DFT results

- Si6C (R3m), neutral Si-on-C antisite (site 1 of 2), 42-atom cell, Si-rich: PET-OMat-S (machine-learned potential) E_f -0.17 eV
- 4H-SnS2 (P6_3mc, no. 186): DFT-LDA theoretical largest energy gap near the Fermi level 1.057 eV, theoretical occupied-unoccupied gap 1.057 eV [lab value: band gap 2.22 eV (4-layer polytype, optical absorption)]
- Hf2RuAu6 (C2/m): PET-OMat-S (machine-learned potential) volume per atom 17.9 A^3/atom
- Ga3In2As2Sb3 (Imm2, no. 44): HISS theoretical direct band gap 0.580 eV
- CrNbTaBa3O9 (P3m1, no. 156): r2SCAN meta-GGA density ρ 7.338 g/cm^3, average distance from each atom to its closest neighbor 2.172 angstrom, unit cell dimension a 5.728 angstrom, c-axis lattice parameter 7.023 angstrom, Ta–neighbour distance averaged over the 6 closest atoms 2.010 angstrom, Nb–neighbour distance averaged over the 6 closest atoms 2.041 angstrom
- A15 PtNb3: DFT (PBEsol) electronic density of states near the Fermi level (within about 0.4 eV) 1.083 states/eV per atom
- Sr4YSe5 (I4/m), Hf substituting for Sr, 1 in 16: r2SCAN meta-GGA substitution energy 3.75 eV
- BaGe2 (Cmmm): DFT (PBEsol) volume per atom 27.5 A^3/atom [lab value: BaGe2 (I41/amd): volume 27.76 Å³/atom (diffraction)]
- Sc4AsTe4 (C2/m), neutral Te vacancy (4-fold site), 27-atom cell, from the pure elements: DFT-LDA (remark: doubtful: it includes the strain energy of another functional's geometry) E_f 3.37 eV
- NbAlO4 (P2, no. 3), substitutional phosphorus impurity at the oxygen site (P_O) (site 4 of 6), substituted fraction x = 1/24: DSH theoretical largest energy gap near the Fermi level 3.745 eV, theoretical occupied-unoccupied gap 3.745 eV, net spin magnetization integrated over the cell 1 μ_B
- Sr3GeN3 (R-3, no. 148), substitutional phosphorus impurity at the germanium site (P_Ge), substituted fraction x = 1/6: r2SCAN meta-GGA theoretical largest energy gap near the Fermi level 0.251 eV, theoretical occupied-unoccupied gap 0.153 eV
- InLaMgSiO6 (I-4, no. 82): rMS-RPBEl (remark: doubtful: the cell and its end members may not have kept one structure) energy of mixing ΔE_mix (reference states: MgLa2SiO6 and MgIn2SiO6, both in space group I4/m) 8.510 meV per atom
- AlIn6Sb7 (P1, no. 1), neutral antimony monovacancy (V_Sb) (site 1 of 7), 28-atom host supercell: OFR2 theoretical occupied-unoccupied gap 0.000 eV
- Nb2MoNi (P4/mmm), (110) surface, 9.1 Å film: r2SCAN meta-GGA average distance from each atom to its closest neighbor 2.592 angstrom, distance between the top and bottom atomic planes of the slab 6.720 angstrom, shortest interatomic distance d_min 2.516 angstrom
- NiZr2P2(10-10) slab (P6_3/mmc, no. 194), 6.5 Å thick film: DFT-LDA (remark: doubtful: it includes the strain energy of another functional's geometry) surface energy γ 2.52 J m⁻²
- ordered CdSe0.375Te0.625 (Cm, no. 8), substitutional mercury impurity at the cadmium site (Hg_Cd) (site 5 of 5), substituted fraction x = 1/16: r2SCAN meta-GGA substitution energy 0.83 eV
- Rh9MoTa2 (P4/mmm, no. 123): BEEF-vdW electronic density of states near the Fermi level (within about 0.4 eV) 0.667 states/eV per atom
- NiRu3W2 (P1, no. 1): optB88-vdW electronic density of states near the Fermi level (within about 0.4 eV) 1.084 states/eV per atom
- Ba2ThCu2Se5 (C2/m), neutral Th interstitial, 30-atom cell: HSE06 hybrid DFT theoretical largest energy gap near the Fermi level 1.033 eV, theoretical occupied-unoccupied gap 0.546 eV
- In7GaP5As3 (P3m1), neutral In vacancy (site 1 of 7), 48-atom cell, from the pure elements: DFT-LDA (remark: doubtful: it includes the strain energy of another functional's geometry) E_f 4.04 eV
- Mo4S3Se2Te3 (Pm, no. 6), neutral interstitial oxygen atom (O_i), 24-atom cell, chemical potentials of the pure elements: rVV10 E_f 0.45 eV
- AlMn (P4/mmm, no. 123): DFT (PBEsol) electronic density of states near the Fermi level (within about 0.4 eV) 0.595 states/eV per atom, spin polarization ratio near the Fermi energy -40.16 %, largest atomic spin magnetic moment 2.286 μ_B [lab value: AlMn (τ, P4/mmm): ordered moment 1.94 μB (for Mn)]
- InCu4Ca (F-43m, no. 216), neutral indium monovacancy (V_In), 24-atom host supercell: r2SCAN meta-GGA electronic density of states near the Fermi level (within about 0.4 eV) 0.397 states/eV per atom
- GaPt4Sc5 (P4/mmm, no. 123): SG4 (remark: doubtful: it includes the strain energy of another functional's geometry) formation enthalpy -1.07 eV/atom
- Ga2Zn2Y(100) slab (I4/mmm, no. 139), 10.1 Å thick film: DFT-LDA theoretical band gap 0.00 eV
- La2Ni2Ga (P4/mbm), (100) surface, 3.6 Å film: r2SCAN meta-GGA WF 2.35 eV
- CrIr2, (001) film, about 8 Å thick ({0001} on the underlying hexagonal axes), with Co for the outermost Ir: PBEsol+DMFT largest long-lived d-shell local moment in the paramagnetic state 3.656 μ_B, largest instantaneous d-shell magnetic moment 3.892 μ_B
- Ga3In3PAs5 (Pm, no. 6), neutral indium-on-gallium antisite defect (In_Ga) (site 2 of 3), 24-atom host supercell: HSE06 hybrid DFT theoretical largest energy gap near the Fermi level 0.934 eV, theoretical occupied-unoccupied gap 0.934 eV
- Cr7Mo6 (R-3m, no. 166): r2SCAN+SOC electronic density of states near the Fermi level (within about 0.4 eV) 1.043 states/eV per atom
- Al2CaTe4, (100)-oriented slab, ≈12-Å-thick layer with the outermost Te substituted by S, indices in the ordered crystal's lattice basis: HSE06 hybrid DFT theoretical band gap 2.71 eV
- Nb4InB2P (P-6m2): r2SCAN meta-GGA formation enthalpy -0.71 eV/atom
- CoTeI (P21/m), sheet, 1 layer: r2SCAN+rVV10 energy of cleavage 0.27 J m⁻²